Formula	Space group	observed	Theory	Result
C15 LuFe<sub>2</sub>	-	ordered moment 1.7 μB (C15 cubic Laves, for Fe, neutron diffraction)	B3LYP	spin moment of lutetium 0.58 μB; spin moment of iron 2.70 μB
hcp lutetium	-	-	r²SCAN	spin moment of lutetium 0.32 μB
LuCo<sub>3</sub>	R-3m	-	LAK	spin moment of lutetium 0.29 μB; spin moment of cobalt 2.13 μB